First-principles data

Task: estimate the PET-OMAD-S+D3(BJ) (machine-learned potential) result for Na<sub>2</sub>Li<sub>2</sub>InVO<sub>6</sub> (Cm).
Answer: elastic Debye temperature 277.2 K

Q: What does MACE-MPA-0 (machine-learned potential) give for B2 FeCo (Pm-3m)?
A: The elastic Debye temperature is 540.6 K.

Q: What does r2SCAN give for Mg<sub>4</sub>AsBrCl<sub>4</sub> (Amm2)?
A: The elastic Debye temperature is 240.8 K.

Task: estimate the PBEsol result for KRbSn<sub>2</sub>O<sub>3</sub> (R-3m).
Answer: elastic Debye temperature 261.4 K

Q: What does MACE-MPA-0+D3(BJ) (machine-learned potential) give for ZnCdP<sub>2</sub>O<sub>7</sub> (C2)?
A: The elastic Debye temperature is 459.9 K.

Task: estimate the PET-OMAD-S+D3(BJ) (machine-learned potential) result for B<sub>2</sub>AsN (P-4m2).
Answer: elastic Debye temperature 834.8 K

Q: What does PET-OMat-S (machine-learned potential) give for Co<sub>2</sub>PtPdNi<sub>8</sub> (Pm)?
A: The elastic Debye temperature is 414.5 K.

In the lab, PtBi2 (cubic beta phase, Pa-3) shows a Debye temperature of 199 K (single crystal, calorimetric, relaxation calorimetry).
Q: What does PBE give for PtBi<sub>2</sub> (I4/mmm)?
A: The elastic Debye temperature is 116.4 K.

Q: What does MACE-MPA-0+D3(BJ) (machine-learned potential) give for HfGeO<sub>4</sub> (P2<sub>1</sub>/m)?
A: The elastic Debye temperature is 346.2 K.

Q: What does Stillinger-Weber (force field) give for Cd<sub>4</sub>S<sub>3</sub>Te (Pmm2)?
A: The elastic Debye temperature is 281.0 K.

Q: What does r2SCAN give for Cd<sub>3</sub>HgTe<sub>4</sub> (P-43m)?
A: The elastic Debye temperature is 153.7 K.

Q: What does PBE give for SiGe<sub>3</sub> (P-4m2)?
A: The elastic Debye temperature is 392.1 K.